{"compound": "C10H22Cl2CuN2O8S2", "space_group": "P-1", "method": "r2SCAN+rVV10", "magnetisation [T]": 0.027}
{"compound": "TiCrIrAl", "space_group": "F-43m", "method": "DFT-r2SCAN", "magnetisation [T]": 0.41, "spin polarisation at Fermi level [%]": -100}
{"compound": "Zr8Co3Zn", "space_group": "C222", "method": "DFT-r2SCAN", "magnetisation [T]": 0.033, "spin polarisation at Fermi level [%]": -10}
{"compound": "ZnMoF6", "space_group": "C2/m", "method": "r2SCAN+U", "magnetisation [T]": 0.20}
{"compound": "C16H28N10NiO10", "space_group": "P-1", "method": "r2SCAN+rVV10", "magnetisation [T]": 0.041}
{"compound": "La2Ni16Ga", "space_group": "R3m", "method": "DFT-r2SCAN", "magnetisation [T]": 0.33, "spin polarisation at Fermi level [%]": -59}
{"compound": "Ce3Ni2Sn7", "space_group": "Cmmm", "method": "DFT-r2SCAN", "magnetisation [T]": 0.032, "spin polarisation at Fermi level [%]": 14}
{"compound": "Na3PaTi2Te6", "space_group": "C2/m", "method": "r2SCAN+rVV10", "magnetisation [T]": 0.14, "spin polarisation at Fermi level [%]": 100}
{"compound": "Cs2KYbF6", "space_group": "Fm-3m", "method": "DFT-r2SCAN", "magnetisation [T]": 0.057}
{"compound": "Ti4AuAlC2", "space_group": "P-6m2", "method": "DFT-r2SCAN", "magnetisation [T]": 0.042, "spin polarisation at Fermi level [%]": -17}
{"compound": "Cs2KEuF6", "space_group": "P-1", "method": "DFT-r2SCAN", "magnetisation [T]": 0.32}
{"compound": "HfMnZn17", "space_group": "R3m", "method": "DFT-r2SCAN", "magnetisation [T]": 0.17, "spin polarisation at Fermi level [%]": -2}
{"compound": "ordered BaMg0.75Zn0.25", "space_group": "Pmm2", "method": "DFT-r2SCAN", "magnetisation [T]": 0.025, "spin polarisation at Fermi level [%]": 27}
{"compound": "Y2BiOsO8", "space_group": "Cmmm", "method": "DFT-r2SCAN", "magnetisation [T]": 0.056, "spin polarisation at Fermi level [%]": 79}
{"compound": "NiFeGaO4", "space_group": "Imma", "method": "r2SCAN+U", "magnetisation [T]": 0.49}
{"compound": "Na2Cu2CrSe4", "space_group": "C2/m", "method": "DFT-r2SCAN", "magnetisation [T]": 0.18, "spin polarisation at Fermi level [%]": 15}
{"compound": "Eu2OI2", "space_group": "Ibam", "method": "r2SCAN+rVV10", "magnetisation [T]": 1.10, "spin polarisation at Fermi level [%]": 100}
{"compound": "Cs3Ce3PaSe8", "space_group": "R-3m", "method": "r2SCAN+rVV10", "magnetisation [T]": 0.042}
{"compound": "Gd5Ru2", "space_group": "C2/c", "method": "DFT-r2SCAN", "magnetisation [T]": 2.33, "spin polarisation at Fermi level [%]": 31}
{"compound": "Sc2CoIr5B2", "space_group": "P4/mbm", "experiment": "saturation moment per atom 0.12 μB (polycrystal, Faraday balance)", "method": "DFT-r2SCAN", "magnetisation [T]": 0.043, "spin polarisation at Fermi level [%]": 1}
{"compound": "VNiIr2", "space_group": "R-3m", "method": "DFT-r2SCAN", "magnetisation [T]": 0.049, "spin polarisation at Fermi level [%]": -15}
{"compound": "RbCoPuCl6", "space_group": "P312", "method": "r2SCAN+U", "magnetisation [T]": 0.081}
{"compound": "Rb3Sr(BO3)2", "space_group": "P-3m1", "method": "DFT-r2SCAN", "magnetisation [T]": 0.055, "spin polarisation at Fermi level [%]": -100}
{"compound": "K2SrV3F12", "space_group": "C2/m", "method": "r2SCAN+U", "magnetisation [T]": 0.28}
{"compound": "TlZn2NpBr8", "space_group": "R-3", "method": "r2SCAN+rVV10", "magnetisation [T]": 0.12}
{"compound": "NaPtTeO6", "space_group": "P-31c", "method": "DFT-r2SCAN", "magnetisation [T]": 0.099, "spin polarisation at Fermi level [%]": -100}
{"compound": "Mn2Ni3As", "space_group": "R-3m", "method": "DFT-r2SCAN", "magnetisation [T]": 1.41, "spin polarisation at Fermi level [%]": -25}
{"compound": "Zr3Au2", "space_group": "P4/mmm", "method": "DFT-r2SCAN", "magnetisation [T]": 0.034, "spin polarisation at Fermi level [%]": 7}
{"compound": "LaAg2F6", "space_group": "C2/m", "method": "DFT-r2SCAN", "magnetisation [T]": 0.075, "spin polarisation at Fermi level [%]": -100}
{"compound": "Ta6FeGa2", "space_group": "P-62m", "method": "DFT-r2SCAN", "magnetisation [T]": 0.026, "spin polarisation at Fermi level [%]": 2}
{"compound": "FePt2Cu", "space_group": "Pmmm", "method": "DFT-r2SCAN", "magnetisation [T]": 0.86, "spin polarisation at Fermi level [%]": -40}
{"compound": "HfNi9Al2", "space_group": "P4/mmm", "method": "DFT-r2SCAN", "magnetisation [T]": 0.14, "spin polarisation at Fermi level [%]": -73}